First-principles data

## CuPt-ordered InGaP2 [R3m], neutral P-on-In antisite, 28-atom cell
PBE0@PBE results
remark: doubtful
computed widest gap near the Fermi level: 1.277 eV
expt.: undoped Ga0.5In0.5P (CuPt-ordered, R3m): band gap = 1.85 eV (298 K, ordered alloy, smallest gap observed)

## Sc5InN6 [P2/m]
SCAN results
computed widest gap near the Fermi level: 0.931 eV
computed gap between filled and empty levels: 0.931 eV

## Al<sub>3</sub>GaO<sub>6</sub> (aluminum gallium oxide) [Cm]
HSEsol results
computed widest gap near the Fermi level: 5.668 eV
computed gap between filled and empty levels: 5.668 eV
expt.: Al3GaO6 (alloy, R-3c): band gap = 7.88 eV (film, XPS energy-loss onset)

## Mg<sub>3</sub>ZnSn<sub>2</sub>O<sub>8</sub> (magnesium zinc tin oxide) [R-3m], Ge-for-Sn substitution, 1 in 4
HSE06@PBE results
computed widest gap near the Fermi level: 3.375 eV
computed gap between filled and empty levels: 3.375 eV

## beta-Ge3N4 [P63/m], C substituting for N (site 1 of 2), 1 in 24
PBEsol results
computed widest gap near the Fermi level: 0.839 eV
computed gap between filled and empty levels: 0.755 eV

## LaScSi<sub>2</sub>O<sub>7</sub> [C2]
PBEsol results
computed widest gap near the Fermi level: 4.604 eV
computed gap between filled and empty levels: 4.604 eV

## beta-Si3N4 [P63/m], S substituting for N (site 1 of 2), 1 in 24
HSE06 results
computed widest gap near the Fermi level: 3.496 eV
computed gap between filled and empty levels: 0.927 eV
net spin moment of the cell: 1 μB
largest spin moment on one atom: 0.037 μB
expt.: undoped Si3N4 (amorphous): band gap = 5.0 eV (298 K)

## MoSeTe [P-3m1], under +1.2% of biaxial strain in the (0001) plane (on the ordered crystal's own axes)
vdW-DF-C09 results
computed widest gap near the Fermi level: 0.395 eV
computed gap between filled and empty levels: 0.395 eV